Calculated properties

## cubic diamond (C), -1.5% (001) biaxial strain, out-of-plane dimension fixed
GFN1-xTB (tight binding) results
average electron effective mass: 0.36 mₑ
experimental value: unstrained C (diamond, Fd-3m): electron mass 0.386 m_e (single crystal, conductivity, time-resolved cyclotron resonance)

## tantalum niobium oxide (TaNbO4) (Pmmm, orthorhombic), uniaxial strain ε = +2.4% along [010]
DFT (r2SCAN) results
mean density of states in a window of roughly ±0.4 eV centred on EF: 0.350 states/eV per atom
uniaxial normal stress (compression negative): 11.64 GPa

## Sn5STe4 (I4/mmm, tetragonal)
AM05 results
volume per atom: 30.3 A^3/atom

## Mo-Co-Al compound MoCo2Al (Fm-3m, cubic), uniaxial strain ε = +1.5% along [001]
SevenNet-l3i5 (machine-learned potential) results
strain energy per atom: -0.563 meV atom⁻¹
uniaxial normal stress (compression negative): -0.990 GPa

## Cs2Ni3P2I2 (Fmm2), at 1 GPa
DFT (LDA) results
remark: doubtful
average electron effective mass: 0.71 mₑ

## wurtzite BeS
rSCAN results
calculated direct band gap: 5.628 eV

## WTiCN (R3m, rhombohedral)
DFT (r2SCAN) results
mean density of states in a window of roughly ±0.2 eV centred on EF: 0.320 states/eV per atom
Fermi-surface average of vF: 6.447 10⁵ m/s

## tungsten chromium nitride (W3CrN4) (P3m1, trigonal)
PET-OMat-S (machine-learned potential) results
softest optical mode frequency at q = 0 (negative if unstable): 29.30 cm⁻¹

## strontium lead tin oxide (Sr2PbSnO6) (P4/mmm, tetragonal)
LAK results
calculated direct band gap: 1.608 eV

## Sc2Os2O7 (Fd-3m)
DFT-PBEsol results
mean density of states in a window of roughly ±0.4 eV centred on EF: 0.620 states/eV per atom
spin polarization ratio near the Fermi energy: -13.23 %
highest spin magnetic moment among all atomic sites: 0.460 Bohr magnetons

## indium aluminum oxide (InAlO3) (R3c, rhombohedral), +1.5% strain along the [1-100] axis, no transverse cell relaxation
DFT-PBEsol results
remark: doubtful
harmonic mean of the directional hole effective masses: 2.971 mₑ

## zirconium sulfide (ZrS2), sheet, uniaxially strained by -0.75% along a shortest lattice vector
WC results
remark: without LO-TO splitting
ω_max(Γ): 344 cm⁻¹

## mercury zinc oxide (Hg3Zn5O8) (Pm, monoclinic)
MACE-MPA-0+D3(BJ) (machine-learned potential) results
Hill-averaged shear modulus GH: 23.28 GPa
isotropic Young's modulus in the Voigt–Reuss–Hill (VRH) scheme: 65.22 GPa
Hill-averaged Poisson ratio: 0.401
polycrystalline longitudinal sound velocity: 4.249 km s⁻¹
vt (polycrystal): 1.728 km s⁻¹
elastic Debye temperature θD: 241.3 K

## half-Heusler SnAuEr (F-43m, cubic)
DFT-PBEsol results
cell length a: 6.658 Å
mass per unit volume: 10.87 g/cm^3
mean nearest-neighbor separation: 2.883 Å
experimental value: a = 6.605 Å (powder X-ray diffraction)

## lithium niobium bismuth oxide (Li2NbBiO6) (R3, rhombohedral), ε_biax = +3% in the (0001) plane
DFT (r2SCAN) results
calculated E_gap: 1.74 eV

## molybdenum tungsten oxide (MoWO6) (P4mm, tetragonal), ε_biax = +1.5% in the (001) plane
DFT-PBEsol results
volume per atom: 14.2 A^3/atom

## indium selenide (InSe), sheet
DFT-PBEsol results
CBM depth below vacuum: 4.61 eV

## Ge4Si (Imma, orthorhombic), ε_biax = -0.75% in the (010) plane
Tersoff (force field) results
strain energy per atom: 1.439 meV atom⁻¹
average in-plane stress (σxx + σyy)/2 (tensile > 0): -1.412 GPa

## titanium vanadium nitride (Ti3V2N5) (Immm, orthorhombic)
PET-MAD-S 1.6 (machine-learned potential) results
softest optical mode frequency at q = 0 (negative if unstable): -85.79 cm⁻¹

## tungsten zirconium nitride (W2ZrN3) (Immm, orthorhombic)
DFT-PBE results
calculated E_gap: 0.00 eV

## aluminum fluoride (AlF3) (Pm-3m, cubic)
DFT (LDA) results
remark: doubtful; without LO-TO splitting
ω_max(Γ): 675 cm⁻¹

## HfCdSi2O7 (C2, monoclinic)
MACE-MPA-0 (machine-learned potential) results
formation energy per atom: -2.88 eV/atom

## Ag6Cl5I (Cmmm, orthorhombic)
PET-OMat-S (machine-learned potential) results
Hill-averaged shear modulus GH: 8.40 GPa
isotropic Young's modulus in the Voigt–Reuss–Hill (VRH) scheme: 23.57 GPa

## tin sulfide (SnS2) (I-42d, tetragonal), +2.4% shear, axes [001] and [110]
DFT (LDA) results
average electron effective mass: 0.21 mₑ

## calcium lead tin oxide (Ca2PbSnO6) (C2/m, monoclinic)
DFT-PBE results
calculated E_gap: 0.91 eV

## HfGe5N8 (I-4, tetragonal)
HSE06@PBE results
calculated E_gap: 2.75 eV

## 6H-SiC (P63mc, hexagonal), ε_biax = -1.2% in the (11-20) plane
PET-OMat-S (machine-learned potential) results
strain energy per atom: 5.196 meV atom⁻¹
average in-plane stress (σxx + σyy)/2 (tensile > 0): -6.659 GPa

## hafnium vanadium silicide (HfVSi2) (Cmmm, orthorhombic)
rVV10 results
remark: doubtful: it includes the strain energy of another functional's geometry
formation energy per atom: -0.20 eV/atom

## Zr-W-Mo compound ZrW2Mo (P2/m, monoclinic), +3% shear, axes [001] and [010]
RPBE results
calculated E_gap: 0.00 eV

## Hg4S3Se (Pm, monoclinic)
DFT (r2SCAN) results
mass per unit volume: 7.503 g/cm^3
mean nearest-neighbor separation: 2.582 Å
cell length a: 6.938 Å
unit-cell parameter b: 4.238 Å
c-axis lattice parameter: 7.357 Å
β (conventional cell): 90.03 °

## RbK3SeO4 (R3m, rhombohedral)
HSE06+D3(BJ) results
calculated E_gap: 2.82 eV

## α-GaN, -1.5% strain along the [0001] axis, no transverse cell relaxation
DFT-PBEsol results
strain energy per atom: 3.739 meV atom⁻¹